Computed values

Compound, Space group, Case, Method, Remark, Result, experiment
MnCo3Pt2Ni2, P-4m2, -, HSE, -, volume 13.0 Å³/atom, -
indium monoxide, P41212, -, HSE, -, lattice constant a 5.916 Å; lattice constant c 10.08 Å; density 4.927 g/cm³; mean distance to the nearest neighbour 2.066 Å, -
HfAgF6, R-3, -, GGA-PBEsol, doubtful: it relaxed to a cell whose proportions differ from the given one's by over 8%, calculated band gap 0.00 eV, -
Zr4PSe5, C2/m, "+2.4% biaxial strain in the (001) plane, other dimensions held", HSE, doubtful, density of states within about 0.2 eV of the Fermi level 0.258 states/eV per atom, -
Ta7Nb, C2/m, -, PET-OMat-S (machine-learned potential), -, formation energy 0.00 eV/atom, -
M-niobium pentoxide, -, [110] axis strained uniaxially by +2%, GGA-PBEsol, -, volume 14.3 Å³/atom, unstrained Nb2O5 (I4/mmm): volume = 14.29 Å³/atom (diffraction)
VSe5, Cmcm, spins ferromagnetic, rev-vdW-DF2, -, volume 23.7 Å³/atom, -
CaNb2S6, C2/m, -, MS-B86bl, -, calculated band gap 1.22 eV, -
ZrTe5, Cmcm, +0.75% uniaxial strain along [001], revPBE0, -, calculated band gap 0.53 eV, "ZrTe5 (Cmcm): optical gap = 0.03 eV (single crystal, 3e+16 carriers per cm³, low-carrier sample A, absorption onset well above the 6 meV band gap, optical conductivity)"
TiCo5Al4, P4/mmm, -, SevenNet-l3i5 (machine-learned potential), -, bulk modulus 169 GPa, -
Pd2AuCuSn4, P-3m1, -, HSE, without LO-TO splitting, highest zone-center phonon 208 cm-1, -
ordered ZnS0.25Se0.75, Pmm2, -, GGA-PBEsol, -, hole mass (harmonic mean over directions) 0.269 m_e, -
CCl2F3I, Cmce, [001] axis strained uniaxially by -2.4%, r2SCAN+D3(BJ), -, volume 20.9 Å³/atom, -
Co4Ga, I4/m, -, r²SCAN, doubtful, orbital moment of the most magnetic element 0.067 μB, -
TlLuTe2, P63/mmc, -, MACE-MPA-0 (machine-learned potential), without LO-TO splitting, highest zone-center phonon 147 cm-1, -
HfZrOsCo, F-43m, -, r²SCAN, -, elastic constant C12 124.2 GPa; elastic constant C44 85.57 GPa; largest spin moment on one atom 1.507 μB; Poisson's ratio (Hill average) 0.296; longitudinal speed of sound in a polycrystal 4.828 km/s; transverse speed of sound in a polycrystal 2.600 km/s, -
C12Cl8N4S2, C2/m, -, N12, -, calculated smallest direct gap 0.192 eV, -
magnesium orthotitanate, I4/mmm, -, MACE-MPA-0 (machine-learned potential), -, formation energy -2.65 eV/atom, Mg2TiO4 (Fd-3m): formation enthalpy = -2164 kJ/mol (298 K)
rhombohedral graphite (C), R-3m, at 4 GPa, r²SCAN, -, calculated band gap 0.00 eV, "C (diamond, Fd-3m) at ambient pressure: band gap = 5.4 eV (300 K)"
VAu, P4/mmm, [001] axis strained uniaxially by -3%, OFR2, -, "density of states within about 0.2 eV of the Fermi level 1.293 states/eV per atom; mean Fermi velocity 3.300 10⁵ m/s; energy relative to the unstrained cell 3.645 meV/atom; uniaxial stress, positive in tension -2.044 GPa", -
ordered Hf0.5Zr0.5Si, P4/mmm, -, GGA-PBEsol, without LO-TO splitting, highest zone-center phonon 364 cm-1, -
Hf2GaC, R3m, at a pressure of 2 GPa, r²SCAN, -, lattice constant a 3.252 Å; lattice constant c 21.02 Å; density 11.35 g/cm³; mean distance to the nearest neighbour 2.419 Å; shortest distance from Hf to its first shell of neighbours 2.235 Å; longest distance from Hf to its first shell of neighbours 2.274 Å, -
V4CdO10, Amm2, -, AM05, -, magnetic moment 0.13 μB/atom, -
ordered In0.2Ga0.8P0.8Sb0.2, Cm, -, r²SCAN, -, density 4.651 g/cm³; mean distance to the nearest neighbour 2.401 Å; lattice constant a 13.32 Å; lattice constant b 4.009 Å; lattice constant c 9.837 Å; β of the conventional cell 119.6 °, -
Cd5PbS5Te, P3m1, -, M08-HX, -, calculated band gap 3.10 eV, -
ordered GaAs0.75Sb0.25, P-4m2, -, r²SCAN, -, shear modulus (Hill average) 42.82 GPa; Young's modulus (Hill average) 105.8 GPa; elastic constant C11 131.1 GPa; elastic constant C12 21.28 GPa; elastic constant C13 46.51 GPa, -
W4GaGeC2, P-6m2, -, GGA-PBEsol, -, density of states within about 0.2 eV of the Fermi level 0.467 states/eV per atom, -
Zr4MoN5, R-3m, -, r²SCAN, -, density 7.558 g/cm³; mean distance to the nearest neighbour 2.256 Å; lattice constant a 3.230 Å; lattice constant c 38.73 Å; mean distance from the Mo site to its 6 nearest neighbours 2.227 Å, -
Ni5Cu, P-6m2, -, HSE, -, density of states within about 0.2 eV of the Fermi level 0.300 states/eV per atom; spin polarisation near the Fermi level -23.30 %; largest spin moment on one atom 1.073 μB, -
AuCuO, P21/m, "biaxial ε∥ = -0.5%, (100) plane", HSEsol, -, calculated band gap 1.43 eV, -
KSbBr4, C2/m, -, r2SCAN+D3(BJ), -, volume 34.7 Å³/atom, -
ordered In0.75Ga0.25N, R-3m, at a pressure of 5 GPa, HSE, -, lattice constant a 3.184 Å; lattice constant c 31.29 Å; density 8.528 g/cm³; mean distance to the nearest neighbour 2.237 Å; shortest distance from N to its first shell of neighbours 2.168 Å; longest distance from N to its first shell of neighbours 2.293 Å, -